Calculated properties

According to SevenNet-l3i5 (machine-learned potential), Hf2Ta3C5 in R-3m, no. 166 ((0001) biaxial strain, ε = -2%) has a V/N of 11.5 A^3/atom.

At the r²SCAN level, Cu2FeSnS4 in I-42m, no. 121 shows a V/N of 19.8 A^3/atom. Experiment gives it a volume of 19.91 Å³/atom (diffraction).

At the GGA-PBEsol level, BaHfNi4Al6 in P6/mmm, no. 191 (-1% [1-100] uniaxial strain) shows a V/N of 15.9 A^3/atom.

At the GGA-PBE level, CaNiGa9 in P63/mmc, no. 194 shows a V/N of 18.4 A^3/atom.

According to GGA-PBE, HfWSe5 in I4mm (at 2 GPa) has a V/N of 38.6 A^3/atom.

At the r2SCAN+rVV10 level, SnZnSSe in Pmc21, no. 26 shows a V/N of 27.0 A^3/atom.

At the r2SCAN+SOC level, LaRu3Si2 in P6/mmm, no. 191 (-1.5% [0001] uniaxial strain) (remark: doubtful: it relaxed to a cell whose proportions differ from the given one's by over 8%) shows a V/N of 16.6 A^3/atom. In experiments on unstrained LaRu3Si2 (P63/m), the volume is 16.55 Å³/atom (diffraction).

According to PET-OMAD-S (machine-learned potential), Sn3C2Ge in I-4m2 (-0.75% uniaxial strain along [110]) has a V/N of 19.5 A^3/atom.

According to GGA-PBEsol, Hf3ZrC2N2 in I4/mmm, no. 139 ((001) biaxial strain, ε = -1.5%) has a V/N of 11.6 A^3/atom.

According to PBE+D3(BJ), VPtTe4 in P2/m, no. 10 has a V/N of 24.5 A^3/atom.

According to rev-vdW-DF2, Ge2BiSbS5 in R3m, no. 160 (+1.5% [1-100] uniaxial strain) has a V/N of 23.6 A^3/atom.

At the GGA-PBEsol level, ScIn2GaO6 in R3, no. 146 (-1% [1-100] uniaxial strain) shows a V/N of 11.6 A^3/atom.